First-principles data

When lead incorporated on the titanium sublattice (Pb_Ti) in gamma-CuTi-type TiAg (1 in 16) is calculated with r²SCAN+SOC (remark: doubtful: it includes the strain energy of another functional's geometry), the substitution energy is 0.79 eV.

We ran LDA on neutral antisite selenium on the lead sublattice (Se_Pb) (next to 4 S and 2 Se) in ordered PbS0.75Se0.25 in Fmm2, #42 (32-atom cell, from the pure elements) (remark: doubtful: it includes the strain energy of another functional's geometry) and found that its formation energy is 2.44 eV.

We ran DD-RSH-CAM on Cu substituting for Zn (site 3 of 3) in Zn5S2Se3 in Cm (1 in 15) (remark: doubtful: the run may have ended in a false, metastable or unconverged electronic or spin state) and found that its computed widest gap near the Fermi level is 2.412 eV, its computed gap between filled and empty levels is 0.000 eV, its net spin moment of the cell is 0.000 μB and its largest spin moment on one atom is 0.028 μB. Experimentally, ZnS0.4Se0.6 (alloy, F-43m) has a band gap of 2.83 eV (film, optical transmittance).

When ScSbSe2Te in Cm is calculated with LDA, the mean electron effective mass is 0.50 m_e.

When a slab model of the (100) surface of SrCuZnGe2 (about 9 Å thick (on the ordered crystal's own axes), with In for the outermost Zn) is calculated with HSE06, the computed band gap is 0.00 eV.

When a (11-20) slab of U2SbN2 in P-3m1, #164 (3.8 Å film) is calculated with LDA, the work function is 3.63 eV.

When Co6Cu in C2/m, #12 is calculated with PBEsol, the density of states within about 0.2 eV of the Fermi level is 1.037 states/eV per atom, the spin polarisation near the Fermi level is -69.94 %, the shear modulus (Hill average) is 104.2 GPa, the Young's modulus (Hill average) is 271.4 GPa, the largest spin moment on one atom is 1.654 μB and the Poisson's ratio (Hill average) is 0.302.

We ran r²SCAN on a neutral hafnium monovacancy (V_Hf) in ScHfPtPd in F-43m, #216 (32-atom cell) and found that its density of states within about 0.4 eV of the Fermi level is 0.596 states/eV per atom.

When a 2D form of TaCoTe5 in Cmcm, #63 (1 layer) is calculated with HSE06, the computed band gap is 0.00 eV.

When germanium incorporated on the phosphorus sublattice (Ge_P) in Ag2HPS4 in P1, #1 (1 in 4) is calculated with HSE06 (remark: doubtful: it includes the strain energy of another functional's geometry), the substitution energy is 1.02 eV.

When chlorine incorporated on the sulfur sublattice (Cl_S) (next to 1 Cu, 2 Sc and 1 Sn) in ScCuSnS3 in Cmc21, #36 (8.33% Cl) is calculated with r²SCAN, the lattice constant a is 3.797 Å, the lattice constant b is 13.15 Å, the lattice constant c is 9.853 Å, the mean distance from the doped site to its 4 nearest neighbours is 2.815 Å and the change in volume per atom is 0.526 %.

When a (11-20) film of Fe6Co (about 10 Å thick ({321} on the underlying cubic axes)) is calculated with r²SCAN, the net magnetic moment is 2.63 μB/atom.

When a neutral titanium monovacancy (V_Ti) in TiPt2Al in P4/mmm, #123 (32-atom cell, from the pure elements) is calculated with r²SCAN+SOC (remark: doubtful: it includes the strain energy of another functional's geometry), the formation energy is 2.02 eV.

We ran HSE06 on the (11-20) surface of Al2C in P-3m1 (4.6 Å film) and found that its computed band gap is 0.00 eV.

We ran LDA on a (100) slab of AgCu2Al2 in P4/mbm, #127 (3.6 Å film) and found that its density of states within about 0.2 eV of the Fermi level is 0.313 states/eV per atom.

When mercury incorporated on the silver sublattice (Hg_Ag) in ordered Rb1.5K0.5AgP in Pm, #6 (1 in 8) is calculated with r²SCAN, the lattice constant a is 6.381 Å, the lattice constant b is 6.076 Å, the lattice constant c is 6.562 Å and the change in volume per atom is 0.862 %.

We ran HSEsol on Ca2MoO5 in C2, #5 (remark: doubtful) and found that its mean electron effective mass is 6.99 m_e.

When PdNi5PtGe4 in P3m1, #156 is calculated with r²SCAN+rVV10, the density of states within about 0.4 eV of the Fermi level is 0.520 states/eV per atom.

When neutral antisite tantalum on the hafnium sublattice (Ta_Hf) in a sheet of HfZrTaSe6 (36-atom cell, from the pure elements) is calculated with r²SCAN-L (remark: doubtful: it includes the strain energy of another functional's geometry), the formation energy is 1.78 eV.

We ran PBEsol on Tl substituting for Sn in a sheet of SnPS3 (25% Tl) (remark: doubtful) and found that its work function is 5.45 eV.

When cobalt incorporated on the silicon sublattice (Co_Si) in SiN2 in Pa-3, #205 (1 in 16) is calculated with PBEsol+SOC, the net spin moment of the cell is 0.996 μB, the largest spin moment on one atom is 0.643 μB and the largest orbital moment on one atom, in size is 0.003 μB.

When ordered Nb2Se1.5S1.5 in Pm, #6 is calculated with r²SCAN, the bulk modulus is 77 GPa.

We ran r²SCAN+rVV10 on fluorine incorporated on the chlorine sublattice (F_Cl) (site 4 of 4) in W2NCl8 in P-1, #2 (1 in 24) and found that its substitution energy is -1.92 eV.

We ran r²SCAN on the (110) surface of Y8IrZn2 in C2/m (14.5 Å film) and found that its density of states within about 0.2 eV of the Fermi level is 0.895 states/eV per atom.

When a (10-10) slab of Sc4IrCu2Zn in R-3m, #166 (4.0 Å film) is calculated with HSE06, the computed band gap is 0.00 eV.

We ran PBEsol on Ce substituting for Ba in scheelite-type BaWO4 in I41/a (1 in 4) and found that its net spin moment of the cell is 2 μB and its largest spin moment on one atom is 1.073 μB.

We ran r²SCAN on a 2D form of ordered In0.5Ga0.5Se in P3m1, #156 (3 layers) (remark: doubtful) and found that its ionization energy is 5.55 eV.

When a (10-10) slab of IrRhPd in P-3m1, #164 (4.7 Å film) is calculated with LDA, the density of states within about 0.2 eV of the Fermi level is 1.575 states/eV per atom.

We ran PBEsol+D3 on Li2Mg2BiAs in P-4m2, #115 and found that its energy of mixing from LiMgAs and LiMgBi in the F-43m structure is 28.48 meV/atom.

When CsLiBr2 in Immm is calculated with sX-LDA, the computed band gap is 5.00 eV.

When the (11-20) surface of Rh2Sn3 in P63/mmc (8.3 Å film) is calculated with r²SCAN, the mean distance to the nearest neighbour is 2.631 Å, the distance between the film's outermost nuclei is 6.530 Å and the shortest distance between two atoms is 2.588 Å.

When chlorine incorporated on the sulfur sublattice (Cl_S) (next to 3 Cd and 3 Pb) in Pb3CdS2Se2 in R3m, #160 (1 in 8) is calculated with r²SCAN, the lattice constant a is 4.219 Å, the lattice constant c is 41.39 Å, the mean distance from the doped site to its 6 nearest neighbours is 3.043 Å and the change in volume per atom is 0.987 %.